Computed values

1. monoclinic IrCoSi2(001) [P21], 9.3 Å film: PBE work function 4.65 eV
2. B20 ruthenium monosilicide(001), 4.7 Å film: AM05 work function 4.62 eV
3. Li3Mg2, film with its surfaces parallel to the (110) planes, about 9 Å thick, with Cd for the outermost Li: PBE work function 3.96 eV
4. PtAl2, (110) film, about 8 Å thick, with In for the outermost Al: PBEsol work function 4.38 eV
5. Pt2Ni [P-3m1], (0001) surface, 19.4 Å film: WC work function 5.47 eV
6. monoclinic Co3Ni2Si10(001) [C2/m], 8.0 Å film: PBEsol work function 5.11 eV
7. tetragonal CaPd2P2(100) [I4/mmm], 6.2 Å film: r2SCAN+rVV10 work function 4.11 eV
8. MnPS3, neutral P vacancy in a sheet, 30-atom cell: PBEsol (remark: not the ground state) work function 5.17 eV
9. Pt2GeSi, film with its surfaces parallel to the (100) planes, about 7 Å thick (on the ordered crystal's own axes), with Ti for the outermost Ge: PBEsol work function 4.35 eV
10. ZrTiN [Pmn21], (100) surface, 6.4 Å film: LDA work function 3.29 eV
11. tetragonal KNi2Se2(101) [I4/mmm], 11.1 Å film: PBEsol work function 4.28 eV
12. monoclinic AgIn(100) [C2/m], 7.3 Å film: vdW-DF-C09 work function 4.10 eV
13. cubic sodium thallide(001) [Fd-3m], 7.5 Å film: PBEsol work function 3.08 eV
14. trigonal Ge2SbAlS5 [P3m1], ultrathin sheet, 2 layers: rev-vdW-DF2 (remark: doubtful) work function 4.41 eV
15. TiTa2N3 [I4/mmm], (001) surface, 19.5 Å film: vdW-DF-cx work function 2.79 eV
16. cubic tellurium(111) [Pm-3m], 3.6 Å film: PBEsol work function 4.08 eV [experiment: Te (P3121): work function = 4.95 eV]